Simulation summary

formula; symmetry; case; measured; theory; remark; volume per atom [Å3/atom]
CuRhLa2C; No. 123; -; -; HSE12+SOC; -; 21.7
Au2Sb; No. 225; -; -; hybrid DFT (HSE06); -; 22.9
Ra2Rb2S3; No. 12; -; -; DFT-LDA; -; 40.4
Hg2SnTeSSe; No. 4; external pressure of 3 GPa; -; DFT (PBEsol); -; 23.5
silver aluminum sulfide; No. 156; under biaxial strain of -0.5% in the (10-10) plane; unstrained AgAlS2 (P3m1): volume = 18.14 Å³/atom (diffraction); DFT (PBEsol); -; 17.8
CdBe2S2Se; Imm2; +1.6% uniaxial strain along [100]; -; DFT (PBEsol); -; 18.0
MoHfSi2C4; No. 156; -; -; DFT (PBEsol); -; 12.2
BaCaMg2; C2/m; -; -; TM; -; 34.7
Mn2CoGa; F-43m; -; -; hybrid DFT (HSE06); doubtful; 14.8
Ga3Sc4Si5; No. 8; -; -; DFT (r2SCAN); -; 17.3
PVO4; I41/amd; -; PVO4 (Cmcm): volume = 10.65 Å³/atom (diffraction); SevenNet-l3i5 (machine-learned potential); -; 10.3
BaPtZnGa2; I-4m2; -; -; DFT-LDA; -; 20.5